Simulation summary

Compound; Space group; Case; experiment; Theory; Remark; Volume [Å^3/atom]
AsOF; P2₁, no. 4; started as P1; -; SevenNet-0+D3(BJ) (machine-learned potential); -; 16.9
cubic Na₃SbSe₄; -; at 6 GPa; Na3SbSe4 (I-43m) at ambient pressure: volume = 26.38 Å³/atom (diffraction); PBEsol; -; 21.3
chalcopyrite-type SnZnP₂; -; -; -; r²SCAN; -; 22.6
orthorhombic CdCu₂GeS₄; -; -; volume = 19.85 Å³/atom (diffraction); PET-MAD-S 1.6 (machine-learned potential); -; 19.8
AgAu₃; I4/mmm, no. 139; -; -; vdW-DF; -; 19.3
Y3Ni2Cu3; P-62m; -; -; PBEsol; -; 17.6
Zn₂ZrSb; I4̄m2, no. 119; -; -; r²SCAN; -; 18.6
V₃Al₄C₆; R3̄m, no. 166; -; -; r²SCAN; -; 10.2
AgNCO; R3m; -; -; LDA; -; 13.4
LaSO; Cmce, no. 64; -1.2% biaxial strain in the (010) plane; unstrained LaSO (Cmce): volume = 19.43 Å³/atom (diffraction); r²SCAN; -; 19.2
HfSc3Ru6Ni2; R3m; -; -; PET-OMat-S (machine-learned potential); -; 15.7
Cd₂PbK₂Te₄; C2/m, no. 12; -; -; SevenNet-l3i5 (machine-learned potential); -; 37.2
cubic LaFeO3; Pm-3m; -; LaFeO3 (Pnma): volume = 12.14 Å³/atom (275 K, diffraction); TM; doubtful; 11.3
La₄N₂O₃; C2/m, no. 12; -; -; PBEsol; -; 18.8
CsNaHgBi; R3m; -; -; PET-OMat-S (machine-learned potential); -; 45.9
C₄HClN₂S₂; P2₁/c, no. 14; at 1 GPa; C4HClN2S2 (P21/c) at ambient pressure: volume = 16.40 Å³/atom (100 K, diffraction); LDA; -; 13.8